Calculated properties

DFT-PBEsol gives YInSc2O6 (space group R32) (at 8 GPa) a computed smallest direct gap of 2.283 eV.
PBE+D3(BJ) gives titanium disulfide (space group P3̄m1) ((0001)-plane biaxial strain: +3%, cell clamped out of plane) (remark: doubtful) a density of states within about 0.2 eV of the Fermi level of 0.136 states/eV per atom.
DFT-PBEsol gives ordered BaZr₀.₅Ti₀.₅O₃ (space group Amm2) (+3% biaxial strain parallel to (001)) a lattice constant a of 8.304 Å, a lattice constant b of 6.007 Å, a lattice constant c of 5.760 Å, a density of 5.892 g/cm³, a mean distance to the nearest neighbour of 2.126 Å and a shortest distance from Ba to its first shell of neighbours of 2.771 Å.
DFT-PBE gives Zr₃GeO₈ (space group C2/m) a volume of 12.2 Å³/atom. In experiments on Zr3GeO8 (I-42m), the volume is 10.91 Å³/atom (diffraction).
DFT-PBEsol gives a two-dimensional structure of platinum disulfide a mean in-plane Young's modulus of the sheet of 81.48 N/m.
SCAN predicts that the Au-In compound AuIn (space group Pm3̄m) has an energy of formation of -0.14 eV/atom. In the lab, AuIn (phase not stated) shows a formation enthalpy of -10.8 kcal/mol, or -0.234 eV/atom (298.15 K).
HSE03 gives KBSi₂O₆ (space group P2₁2₁2₁) (pressurized to 4.5 GPa) a computed band gap of 7.42 eV.
DFT-PBEsol gives Mn₂PF (space group R3̄m) a computed band gap of 0.78 eV.
MACE-MPA-0 (machine-learned potential) gives the lanthanum yttrium lutetium oxide La₂YLuO₆ (space group Pm) a volume of 14.9 Å³/atom.
DFT-PBE predicts that W₃VGe₄Si₄ (space group Imm2) has a lattice constant a of 4.624 Å, a lattice constant b of 9.250 Å, a lattice constant c of 8.078 Å, a density of 9.664 g/cm³, a mean distance to the nearest neighbour of 2.629 Å and a shortest distance from W to its first shell of neighbours of 2.639 Å.
r²SCAN+rVV10 gives PbSiP2 (space group R3m) a mean electron mass of 0.31 m_e.
MACE-MPA-0+D3(BJ) (machine-learned potential) predicts that rutile-type zirconia (space group P4₂/mnm) (-1% biaxial strain parallel to (001)) has an energy relative to the unstrained cell of 2.584 meV/atom and a mean in-plane stress, positive in tension of -3.183 GPa.
DFT-PBEsol predicts that VCr3B3C (space group Amm2) (+1.6% biaxial strain in the (001) plane) has a lattice constant a of 5.857 Å, a lattice constant b of 2.981 Å, a lattice constant c of 7.661 Å, a density of 6.241 g/cm³, a mean distance to the nearest neighbour of 1.954 Å and a shortest distance from V to its first shell of neighbours of 2.170 Å.
DFT-PBE gives ordered Al₀.₅InGa₀.₅O₃ (space group R3) (-3% biaxial strain parallel to (0001)) a strain normal to the (0001) plane of 2.582 %.
DFT-PBE gives AlBNP (space group P3m1) (remark: doubtful) a mean electron mass of 0.27 m_e.
DFT (LDA) gives AsRuO₃ (space group R3m) (+0.8% biaxial strain parallel to (0001)) a lattice constant a of 5.576 Å, a lattice constant c of 6.968 Å, a density of 5.947 g/cm³, a mean distance to the nearest neighbour of 1.889 Å, a shortest distance from Ru to its first shell of neighbours of 1.983 Å and a longest distance from Ru to its first shell of neighbours of 2.038 Å.
PW91 predicts that the zinc iron oxide ZnFeO₂ (space group P4/mmm) has an energy of formation of -1.07 eV/atom.
DFT-PBE gives ruthenium (strained +3.38% in shear between [0001] and [11̄00]) (remark: without LO-TO splitting) a top optical phonon of 256 cm-1.
DFT-PBEsol gives ordered Ti₂In₀.₅Al₀.₅C (space group P6̄m2) (-1.5% biaxial strain parallel to (0001)) a strain normal to the (0001) plane of 0.704 %.
DFT-PBEsol predicts that the magnesium aluminum nitride Mg₃Al₂N₄ (space group C2/c) (+1.2% strain applied along the [100] axis) has a mean electron mass of 0.27 m_e.
DFT-PBEsol predicts that tellurium (space group Pmma) has a density of 6.788 g/cm³, a mean distance to the nearest neighbour of 3.101 Å, a lattice constant a of 9.322 Å, a lattice constant b of 3.123 Å, a lattice constant c of 4.289 Å and a shortest distance from Te to another atom of 3.101 Å. When Te (hcp) is measured, the density is 6240 kg/m³.
PBE+D3(BJ) gives ordered W₀.₇₅Mo₀.₂₅S₁.₇₅Se₀.₂₅ (space group P3m1) (-0.5% strain applied along the [11̄00] axis) a mean transverse strain of 0.085 %.
DFT-PBEsol gives the indium gallium aluminum nitride In₄GaAlN₆ (space group Cm) (-1.2% strain applied along the [100] axis) a hole mass (harmonic mean over directions) of 0.239 m_e, an energy relative to the unstrained cell of 1.289 meV/atom and a uniaxial stress, positive in tension of -2.297 GPa.
HSE06@PBE gives ordered Si₀.₅Ge₀.₅ZrO₄ (space group Pmm2) a computed smallest direct gap of 3.114 eV.